First-principles data

Experimentally, unstrained PbAg2O2 (C2/c) has a volume of 17.30 Å³/atom (diffraction). We ran PET-OMat-S (machine-learned potential) on PbAg2O2 [#15] (biaxially strained by -2.4% in the (010) plane) and found that its volume is 18.3 Å³ per atom.
When Cu3AsSeS3 [#160] is calculated with HSE12 (remark: doubtful), the calculated band gap is 0.25 eV.
When CuAl2AsTe2 [I-4m2] is calculated with PBEsol (remark: doubtful), the mean electronic relative permittivity is 10.19 and the long-wavelength refractive index (mean over directions) is 3.192.
We ran HSE06+D3(BJ) on PtHfS2Se2 [#164] (remark: without LO-TO splitting) and found that its top optical phonon is 332 cm⁻¹.
We ran SG4 on SnSTe [#24] (uniaxial [100] strain of -3%) and found that its energy relative to the unstrained cell is 1.619 meV/atom and its uniaxial stress, positive in tension is -0.509 GPa.
In experiments on GaLiS2 (Pna21), the volume is 19.90 Å³/atom (diffraction). When GaLiS2 [#115] is calculated with r2SCAN, the volume is 19.7 Å³ per atom.
We ran AM05 on SrLa2S2F4 [I4/mmm] and found that its mean electron mass is 0.54 electron masses.
When Ca2AuMg [P4/mmm] is calculated with LDA, the density of states within about 0.2 eV of the Fermi level is 0.772 states/eV per atom and the mean Fermi velocity is 4.851 10⁵ m/s.